bismuth selenide chloride (P21/m)
functional: rVV10
atomic volume: 30.3 A^3/atom

Li4HF3 (Pm-3m), [110]–[001] shear strain: +2.25%
functional: DFT-PBEsol
static εr: 9.9

AlGaSe5 (I-4)
functional: r²SCAN+D3(BJ)-ATM
remark: doubtful
me*: 0.68 m_e

MgSrBa2 (F-43m)
functional: WC
computed band gap: 0.00 eV

scandium orthovanadate (P2/c), at a pressure of 3 GPa
functional: DFT-PBEsol
lowest zone-centre optic mode frequency (negative when imaginary): 124.0 cm-1
average high-frequency dielectric constant: 6.768
direction-averaged n(0): 2.601

Al5GaP6 (P3m1)
functional: DFT-r2SCAN
remark: without LO-TO splitting
ω_max(Γ): 487 cm-1

TiZrGe (P-62m)
functional: DFT-HSE06
computed band gap: 0.00 eV

rock-salt CaO (Fm-3m), +2% biaxial strain in the (110) plane
functional: DFT-HSE06
computed minimum direct band gap: 5.614 eV
lab value: unstrained CaO (NaCl type, Fm-3m): smallest direct gap 6.88 eV (single crystal, 2 K, direct gap at X point)

elemental nitrogen (P63/mmc)
functional: rev-vdW-DF2
remark: without LO-TO splitting
ω_max(Γ): 2341 cm-1
lab value: N2 (Pa-3): highest zone-centre phonon 2328 cm⁻¹ (Raman)

BeMgGe2As4 (I-4)
functional: rSCAN
formation energy: -0.27 eV/atom

BaMg2SbBi (P3m1)
functional: WC
remark: doubtful
me*: 0.09 m_e

ordered Mg0.25Zn0.75S (P-43m), -4.5% equibiaxial strain in (001), other strain components zero
functional: DFT-PBEsol
computed minimum direct band gap: 2.637 eV
lab value: Mg0.25Zn0.75S (alloy, P63mc): band gap 3.95 eV (film, 300 K, optical transmission)

TaHf2C3 (I4/mmm)
functional: DFT-PBEsol
(ρλ)_ab: 12.95 10⁻¹⁶ Ω m²
ρ0 × λ (∥ c): 12.04 10⁻¹⁶ Ω m²
polycrystalline Poisson's ratio ν (Hill average): 0.191
vL (polycrystal): 6.495 km s⁻¹
polycrystalline transverse sound velocity: 4.014 km s⁻¹
θD from elastic constants: 580.0 K

ZnCd3S3Te (Pm)
functional: rMS-RPBEl
atomic volume: 26.8 A^3/atom

AlZr2Mg (I4/mmm)
functional: TM
formation energy: -0.19 eV/atom

PdSrO3 (P63mc)
functional: DFT-PBEsol
me*: 1.80 m_e

Zn3CuAgLa (P-6m2)
functional: PET-MAD-S 1.6 (machine-learned potential)
remark: without LO-TO splitting
ω_max(Γ): 204 cm-1

trichromium silicide (Fm-3m), ε_[001] = +0.8%, uniaxial
functional: SevenNet-0 (machine-learned potential)
atomic volume: 11.3 A^3/atom
lab value: unstrained Cr3Si (Pm-3n): volume 11.81 Å³/atom (diffraction)

Ga3PSb2 (P3m1)
functional: DFT-PBEsol
remark: without LO-TO splitting
ω_max(Γ): 339 cm-1

Zn3CdCa2Se6 (P3m1)
functional: DFT-PBEsol
reciprocal of the direction-averaged inverse hole effective mass: 0.470 m_e

B2Al2PAs3 (Cm)
functional: DFT-r2SCAN
remark: doubtful
average high-frequency dielectric constant: 9.560
direction-averaged n(0): 3.092

CdPb4S5 (R-3m)
functional: PET-MAD-S 1.6 (machine-learned potential)
lowest zone-centre optic mode frequency (negative when imaginary): 31.63 cm-1

L12 PtCu3
functional: DFT (LDA)
computed band gap: 0.00 eV
lab value: band gap 0 eV (ordered L1_2, metallic, no gap)

Au3AgLa2Si4 (C222)
functional: DFT-PBEsol
formation energy: -0.68 eV/atom

Cu3ZnN (Pm-3m)
functional: DFT-PBEsol
electronic DOS in a window of about ±0.2 eV centered on the Fermi energy: 0.435 states/eV per atom
isotropic shear modulus μ (Hill approximation): 38.63 GPa
Hill-averaged Young's modulus: 106.6 GPa
c11: 217.0 GPa
c12: 113.7 GPa
c44: 31.76 GPa

Mn6SSe2Te3 (Pm)
functional: PBEsol+DMFT
remark: not the ground state
largest local d moment surviving at long times in the paramagnet: 4.819 μ_B
maximum instantaneous local moment of a d shell: 4.838 μ_B

As2GaN3 (P3m1)
functional: DFT-HSE06
remark: doubtful: it relaxed to a cell whose proportions differ from the given one's by over 8%
formation energy: 0.46 eV/atom

Sn2PtSe6 (P-31m), +1.5% biaxial strain in the (0001) plane, other dimensions held
functional: rev-vdW-DF2
remark: without LO-TO splitting
ω_max(Γ): 222 cm-1

Al5InAs6 (C222)
functional: PET-OMAD-S (machine-learned potential)
remark: without LO-TO splitting
ω_max(Γ): 369 cm-1

In3Zn3Co3Zr2Hf (Imm2)
functional: r²SCAN+rVV10
energy relative to the composition-weighted average of ZrCoZnIn and HfCoZnIn in their F-43m forms: -0.354 meV per atom

InCuBa2 (Fm-3m)
functional: r²SCAN+D4
formation energy: -0.11 eV/atom

TaCa2O3 (C2/m)
functional: DFT-HSE06
remark: doubtful: a missing or small moment may come from starting with too little spin, or none
electronic DOS in a window of about ±0.4 eV centered on the Fermi energy: 0.167 states/eV per atom